Simulation summary

Sr2PCl [R-3m] by r2SCAN+rVV10 -> V/N 29.5 Å³ per atom
CuTaSi2 [P4/nmm] by r2SCAN -> V/N 13.9 Å³ per atom
zabuyelite (dilithium carbonate) [C2/c] by r2SCAN0 -> V/N 9.5 Å³ per atom [observed: volume 9.74 Å³/atom (diffraction)]
SnBa2Br3Cl3 [Pnma] by HSEsol -> V/N 29.3 Å³ per atom
PbPd3SbS2 [R-3m] by r2SCAN -> V/N 21.0 Å³ per atom
ZnMg3O4 [Pm-3m] by r2SCAN -> V/N 9.4 Å³ per atom
NiScGe2 [Immm] by r2SCAN -> V/N 16.1 Å³ per atom
BeMgI4 [I41/a] by r2SCAN+rVV10 -> V/N 35.8 Å³ per atom
Hg2Rb [P63/mmc], without spin polarization by r2SCAN -> V/N 32.8 Å³ per atom
Ni12B6Sb [R-3m] by PBE -> V/N 10.2 Å³ per atom
Tl3SbSe3 [P213] by r2SCAN+rVV10 -> V/N 30.1 Å³ per atom
Mo2Sc3Rb5S10 [C2/m] by r2SCAN+rVV10 -> V/N 23.3 Å³ per atom
TaO5As [C2] by r2SCAN -> V/N 12.4 Å³ per atom
Ba3Pt3F16 [P-1] by r2SCAN -> V/N 15.2 Å³ per atom
Mg3Y [Pm-3m] by PBE -> V/N 25.5 Å³ per atom
LaCaNaSb2 [P21/m] by r2SCAN -> V/N 34.2 Å³ per atom
vacancy-ordered double perovskite rubidium hexabromopalladate(IV) [Fm-3m] by optB86b-vdW -> V/N 30.6 Å³ per atom [observed: volume 27.94 Å³/atom (diffraction)]
Mn4MoSiB2 [I4/mcm] by r2SCAN -> V/N 11.3 Å³ per atom
AlNi2KO6 [P-31m] by r2SCAN+rVV10 -> V/N 12.8 Å³ per atom
Cr2Fe3O7F7 [Cm] by PBE -> V/N 21.5 Å³ per atom
Pa2SrO6 [Immm] by r2SCAN -> V/N 13.6 Å³ per atom
NiMn2F6 [R3] by r2SCAN+U -> V/N 13.3 Å³ per atom
SiBr4 [P21/c] by r2SCAN+D4 -> V/N 34.1 Å³ per atom [observed: volume 33.91 Å³/atom (147 K, diffraction)]
CeAs5 [P21/m] by r2SCAN -> V/N 24.2 Å³ per atom
Rh4Sc3Ge4 [Immm] by r2SCAN -> V/N 16.4 Å³ per atom
Rh2NaSb2 [I4/mmm] by r2SCAN -> V/N 22.3 Å³ per atom
IrOsRe [Pnma] by PBE -> V/N 14.5 Å³ per atom
TiSrNa2O4 [I-42m] by r2SCAN -> V/N 14.1 Å³ per atom
silver copper selenide (AgCuSe) [Pnma] by r2SCAN+rVV10 -> V/N 18.6 Å³ per atom [observed: AgCuSe (Pmmn): volume 17.57 Å³/atom (diffraction)]
copper dichloride (CuCl2) [Cc] by r2SCAN -> V/N 21.6 Å³ per atom [observed: CuCl2 (C2/m): volume 21.92 Å³/atom (diffraction)]
Mo2Nb2Sr3BaO12 [R32] by r2SCAN -> V/N 13.2 Å³ per atom
BaRh2B2 [I4/mmm] by PBE -> V/N 17.7 Å³ per atom [observed: volume 17.24 Å³/atom (diffraction)]